{"formula": "NaCl-type PuSb", "xc": "PBEsol", "lattice constant a [Å]": 6.135, "density [g/cm³]": 10.53, "mean distance to the nearest neighbour [Å]": 3.067, "shortest distance from Sb to its first shell of neighbours [Å]": 3.067, "longest distance from Sb to its first shell of neighbours [Å]": 3.067, "observed": "a = 6.24 Å, density = 9.86 g/cm³ (fcc)"}
{"formula": "ordered Cd0.625Hg0.375Se0.75Te0.25", "sg": "No. 160", "case": "+1.5% uniaxial strain along [1-100]", "xc": "r2SCAN", "lattice constant a [Å]": 4.470, "lattice constant c [Å]": 86.29, "density [g/cm³]": 6.388, "mean distance to the nearest neighbour [Å]": 2.691, "longest distance from Te to its first shell of neighbours [Å]": 2.840, "mean transverse strain [%]": -0.542}
{"formula": "CrRh3", "sg": "Pm-3m", "case": "+3.6% uniaxial strain along [111]", "xc": "r2SCAN", "lattice constant a [Å]": 3.822, "density [g/cm³]": 10.74, "mean distance to the nearest neighbour [Å]": 2.665, "shortest distance from Cr to its first shell of neighbours [Å]": 2.665, "longest distance from Cr to its first shell of neighbours [Å]": 2.740, "mean transverse strain [%]": -0.564}
{"formula": "Co3Al2", "sg": "No. 166", "case": "-1.6% uniaxial strain along [0001]", "xc": "r2SCAN", "lattice constant a [Å]": 4.950, "lattice constant c [Å]": 17.88, "density [g/cm³]": 6.058, "mean distance to the nearest neighbour [Å]": 2.443, "shortest distance from Al to its first shell of neighbours [Å]": 2.433, "longest distance from Al to its first shell of neighbours [Å]": 2.593}
{"formula": "CF4 phase II", "xc": "HSE06+D3", "remark": "doubtful: the pseudopotential, basis or grid may have caused an error", "lattice constant a [Å]": 8.475, "lattice constant b [Å]": 4.284, "lattice constant c [Å]": 8.365, "density [g/cm³]": 2.212, "observed": "a = 8.435, b = 4.32, c = 8.48 Å (diffraction, on the paper's own axes)"}
{"formula": "C3H6MoN2O6", "sg": "No. 11", "xc": "r2SCAN+rVV10", "lattice constant a [Å]": 7.301, "lattice constant b [Å]": 6.638, "lattice constant c [Å]": 8.388, "density [g/cm³]": 2.336, "mean distance to the nearest neighbour [Å]": 1.219, "β of the conventional cell [°]": 113.6}
{"formula": "MnTiF6", "sg": "No. 225", "case": "-1% biaxial strain in the (111) plane", "xc": "PBEsol", "lattice constant a [Å]": 7.889, "density [g/cm³]": 2.934, "mean distance to the nearest neighbour [Å]": 1.899, "shortest distance from Mn to its first shell of neighbours [Å]": 2.070, "longest distance from Mn to its first shell of neighbours [Å]": 2.070, "strain normal to the (111) plane [%]": 1.432, "observed": "unstrained MnTiF6 (VF3 type, R-3c): density = 3.09 g/cm³ (powder, X-ray density)"}
{"formula": "Nb2Mo3Se10", "sg": "No. 8", "xc": "r2SCAN+D3(BJ)", "lattice constant a [Å]": 12.95, "lattice constant b [Å]": 3.366, "lattice constant c [Å]": 15.03, "density [g/cm³]": 6.678, "mean distance to the nearest neighbour [Å]": 2.542, "β of the conventional cell [°]": 106.4}